r2SCAN+rVV10 gives CaY2Te3 (space group P-3m1) a ΔE_f of -1.7 eV atom⁻¹. DFT-r2SCAN predicts that the (01-12) Sc2N surface (space group P-3m1, #164) has an E_vac − E_F of 3.0 eV. DFT-r2SCAN gives La2Cu2In (space group P4/mbm, #127) a bulk modulus K of 61 GPa. r2SCAN+rVV10 gives a neutral silver vacancy (VAg) in Ag2CuSnS4 (space group I-42m, #121) (Ag-rich limit) an energy of formation of 1.1 eV. HSE06 with spin-orbit coupling predicts that ScSbS3 (space group Pnma) has a calculated energy band gap of 2.1 eV. r2SCAN+D4 predicts that BiGeTe3 (space group P-31m, #162) has an interlayer sliding barrier of 1.64 meV Å⁻² and a sliding energy barrier (higher value if there are two interlayer gaps) of 1.64 meV Å⁻². r2SCAN+rVV10 predicts that Ga4GeSb2Te (space group I-4, #82) has a weighted surface energy of the Wulff shape of 0.74 J/m2, a Wulff shape flatness of 1, a degree of elongation of the equilibrium particle shape of 1.01, a sphericity (Wulff construction) of 0.94 and a formation energy at a particle size of 5 nm of -0.050 eV atom⁻¹. DFT-r2SCAN predicts that SrAg2Sn2 (space group I4/mmm, #139) has a density ρ of 7.00 g/cc, an energy above the convex hull of competing phases of -13 meV/atom, an atomization energy per atom of 3.19 eV atom⁻¹ and a N(E_F) of 0.32 per eV per atom. r2SCAN+rVV10 predicts that BaSc2O2 (space group I4/mmm, #139) has an atomic volume of 24 Å³/atom. DFT-r2SCAN predicts that the (11-21) ZrReSi surface (space group P-62m, #189) has a γ_surf of 2.6 J/m2. r2SCAN+rVV10 gives the (001) Sc5CN4 surface (space group I4/m, #87) a γ_surf of 1.6 J/m2. DFT-HSE06 predicts that KSbO2 (space group C2/c, #15) has a calculated minimum direct band gap of 2.91 eV and a calculated band gap in the presence of spin-orbit coupling of 2.91 eV. HSE06+D3 gives HgZrS2 (space group C2/m, #12) a ΔE_f of -1.3 eV atom⁻¹. r2SCAN+rVV10 gives Sc3PbC (space group Pm-3m, #221) a net spin moment of 0.0 Bohr magnetons per atom. DFT-r2SCAN gives the (001) Bi31RhO32Se16 surface (space group P4mm, #99) a γ_surf of 0.3 J/m2. DFT-r2SCAN predicts that GeIrO4 (space group Cmmm, #65) has a degree of elongation of the equilibrium particle shape of 1.01, a Wulff shape flatness of 1.37, a percentage area of the main crystallographic form in the equilibrium habit of 29 %, a weighted surface energy of the Wulff shape of 1.644 J/m2 and a formation energy at a particle size of 5 nm of -1.150 eV atom⁻¹. DFT-r2SCAN predicts that Ta5Mo4 (space group I4/mmm) has a density ρ of 14.13 g/cc, an energy above the convex hull of competing phases of 21 meV/atom, an atomization energy per atom of 7.09 eV atom⁻¹ and a N(E_F) of 0.64 per eV per atom. DFT-r2SCAN gives the (10-12) SrLa8MgSi6O26 surface (space group P3, #143) a γ_surf of 1.1 J/m2. a Pourbaix diagram (r2SCAN, with tabulated energies of ions and oxides) predicts that Ta4AlC3 (space group P63/mmc, #194) (pH: 7) has a thermodynamic driving force for aqueous decomposition at pH 7 and a potential of 1.23 V of 6.99 eV atom⁻¹, a mole fraction of constituent elements other than O and H leached or evolved as gas at 1.23 V, pH 7 of 38 % and a Pilling–Bedworth ratio for the O-containing solids formed at pH 7 and 1.23 V of 1.8. DFT-PBEsol predicts that tetragonal CrB (space group I41/amd) has a bulk modulus K of 323 GPa. When CrB (Cmcm) is measured, the bulk modulus is 269 GPa (powder, X-ray diffraction under hydrostatic compression). DFT-r2SCAN gives Sc4HfN4 (space group I4/m, #87) a density ρ of 5.97 g/cc, an energy above the convex hull of competing phases of 58 meV/atom, an atomization energy per atom of 6.52 eV atom⁻¹ and a N(E_F) of 0.26 per eV per atom. DFT-r2SCAN gives Mg2IrGa3 (space group P63/mmc, #194) a net spin moment of 0.0 Bohr magnetons per atom. DFT-r2SCAN predicts that the (011) W2NiB2 surface (space group Immm, #71) (NM calculation) has an E_vac − E_F of 4.7 eV. DFT-r2SCAN predicts that CeIrSi3 (space group I4mm, #107) has a ΔE_f of -0.9 eV atom⁻¹.